First-principles data

PBEsol+DMFT gives MoPt3 (P63/mmc) a computed band gap of 0.00 eV. DFT-r2SCAN predicts that CdBiO2Cl (P21/m) has a volume of 19.0 Å³ per atom. In the lab, it shows a volume of 18.65 Å³/atom (293 K, diffraction). DFT-r2SCAN gives Mo4CoP (I422) (with the lattice vectors of Ta4CoP) a mean distance to the nearest neighbour of 2.566 Å and a mean distance from the Mo site to its 15 nearest neighbours of 2.973 Å. vdW-DF gives Li2InAlSe4 (I-4) a computed smallest direct gap of 2.414 eV. DFT-PBEsol gives AgCuS (Cmcm) (remark: doubtful: the gap is so narrow that the bands may be crossed or inverted) a computed band gap of 0.07 eV. Experiment gives AgCuS (room-temperature orthorhombic (beta), Cmc21) a band gap of 0.9 eV (optical diffuse reflectance). DFT-HSE06 gives InN a computed band gap of 0.70 eV. Experimentally, InN (P63mc) has a band gap of 0.7 eV (wurtzite, 298 K, approximate). HISS gives ilmenite-type LiNbO3 (remark: without LO-TO splitting) a highest zone-center phonon of 833 cm⁻¹. As measured, it has a highest zone-centre phonon of 738 cm⁻¹ (powder, Raman scattering). PET-OMat-S (machine-learned potential) gives TiRhAl2 (P4mm) an elastic constant C44 of 103.8 GPa, a Poisson's ratio (Hill average) of 0.311, a longitudinal speed of sound in a polycrystal of 5.925 km/s, a transverse speed of sound in a polycrystal of 3.100 km/s and an elastic Debye temperature of 418.4 K. MACE-MPA-0 (machine-learned potential) gives LiCa2PO (P4/mmm) an elastic constant C44 of 42.15 GPa, a Poisson's ratio (Hill average) of 0.211, a longitudinal speed of sound in a polycrystal of 6.979 km/s, a transverse speed of sound in a polycrystal of 4.225 km/s and an elastic Debye temperature of 534.3 K. DFT-r2SCAN gives Mg4PdCu (I422) (remark: without LO-TO splitting) a highest zone-center phonon of 269 cm⁻¹. DFT-r2SCAN gives wurtzite ZnS (P63mc) a static dielectric constant of 8.4. In the lab, ZnS (F-43m) shows a static permittivity of 8.9 (300 K, oscillator fit to infrared reflectivity). DFT-r2SCAN predicts that Mn2B2Si (Cmmm) (-1.6% equibiaxial strain in (001)) (remark: without LO-TO splitting) has a highest zone-center phonon of 1010 cm⁻¹. DFT-r2SCAN predicts that Sr3Zn (P4/mmm) has a resistivity from phonons at 300 K (in the basal plane) of 28.73 μΩ cm, a resistivity from phonons at 300 K (along c) of 19.37 μΩ cm, an electron-phonon coupling constant λ of 0.242 and an electrons' mean free path at 300 K of 11.21 nm. PET-OMat-S+D3(BJ) (machine-learned potential) predicts that In2Te2BrI (Cm) has a formation energy of -0.58 eV per atom. DFT-PBEsol gives MgIn2Se2Te2 (C2) an electron effective mass of 0.13 electron masses. PET-OMat-S (machine-learned potential) predicts that Fe5Si (Cmmm) has a volume of 11.1 Å³ per atom. AM05 predicts that Mo3V (Cmcm) has a density of states within about 0.2 eV of the Fermi level of 0.555 states/eV per atom. DFT-r2SCAN gives Y2ScInO (P4/mmm) a formation energy of -1.60 eV per atom. r2SCAN+rVV10 gives BaAg2TiF8 (P2/m) (-0.75% equibiaxial strain in (100)) a volume of 15.1 Å³ per atom. DFT (LDA) predicts that TaNbN (P4/nmm) (remark: without LO-TO splitting) has a highest zone-center phonon of 605 cm⁻¹. DFT-r2SCAN predicts that PbBe4SSe4 (I-4m2) (with the lattice vectors of CdBe4SSe4) has a lowest optical phonon at the zone centre (negative if imaginary) of -27.08 cm⁻¹. DFT-r2SCAN predicts that In2GaNSb2 (P3m1) ((11-20)-plane biaxial strain: +3%, cell clamped out of plane) has a Drude plasma energy (mean over directions) of 1.897 eV, a resistivity times mean free path, ρλ (mean over directions) of 74.60 10⁻¹⁶ Ω m², an energy relative to the unstrained cell of 17.77 meV/atom and a mean in-plane stress, positive in tension of 3.323 GPa. optB86b-vdW predicts that AgZn2AlSe4 (I-42m) has a volume of 23.9 Å³ per atom. optPBE-vdW gives CsNaZnS2 (C2/c) an electron effective mass of 0.27 electron masses. PBEsol+DMFT gives LaV2Si2C (P4/mmm) a largest lasting moment of a d shell in the paramagnet of 0.342 μB, a largest instantaneous moment of a d shell of 1.826 μB and a mass enhancement of the quasiparticles of 1.363. DFT-HSE06 gives CsCO3 (R-3c) a formation energy of -1.26 eV per atom. WC predicts that SrZnAgSn2 (I-4m2) has a density of states within about 0.2 eV of the Fermi level of 0.222 states/eV per atom. HSE12s gives ZrNi2P2 (I4/mmm) (+1% equibiaxial strain in (100)) a volume of 12.8 Å³ per atom. DFT-PBEsol gives CsZnSb (P-6m2) a bulk modulus of 27 GPa. DFT-r2SCAN predicts that In4Sb3As (P3m1) (remark: metallic, and in good metals electrons carry most of the heat; the lattice part leaves out scattering by electrons, so may be too high) has a lowest optical phonon at the zone centre (negative if imaginary) of 29.41 cm⁻¹, a mean lattice thermal conductivity at 300 K of 10.35 W/(m K), a lattice thermal conductivity across the c axis at 300 K of 10.78 W/(m K), a lattice thermal conductivity along the c axis at 300 K of 9.494 W/(m K) and a mean lattice thermal conductivity at 300 K with a single isotope of each element of 10.38 W/(m K). HSE03 gives Ir2MnAl (P4/mmm) a volume of 13.9 Å³ per atom. r2SCAN+D3(BJ) gives CaN2Cl2 (C2/m) (+2.4% equibiaxial strain in (001)) (remark: without LO-TO splitting) a highest zone-center phonon of 2412 cm⁻¹.